formula & space group & measured & theory & static dielectric constant \\
\hline
AuSiF$_{6}$ & P-1 & - & r²SCAN and HSE06 & 6 \\
Ba$_{2}$DySbO$_{6}$ & Fm-3m & static permittivity 17 (polycrystal, 97% dense, dielectric measurement at 3 MHz) & r²SCAN & 22 \\
SrGaGeH & P3m1 & - & r²SCAN & 19 \\
Cs$_{2}$AgNbS$_{4}$ & Fddd & - & r²SCAN and r²SCAN+rVV10 & 6 \\
NiCoV$_{4}$O$_{12}$ & P1 & - & r²SCAN+U and HSE06 & 9 \\
Ba$_{2}$Sc$_{2}$(B$_{2}$O$_{5}$)(BO$_{3}$)$_{2}$ & C2/c & - & r²SCAN & 12 \\
Rb$_{2}$Li$_{5}$B$_{7}$O$_{14}$ & Ama2 & - & r²SCAN & 6 \\
Mg$_{3}$ZnO$_{4}$ & Pmmm & - & r²SCAN & 12 \\
magnesium chromate (MgCrO$_{4}$) & Cmcm & - & r²SCAN & 7 \\
Sr3In(BO3)3 & R-3 & - & r²SCAN & 10 \\
Ag$_{3}$Sn$_{2}$Ge$_{3}$P$_{6}$ & I-43m & - & r²SCAN & 24 \\
PtRhF$_{6}$ & P-1 & - & r²SCAN and HSE06 & 6 \\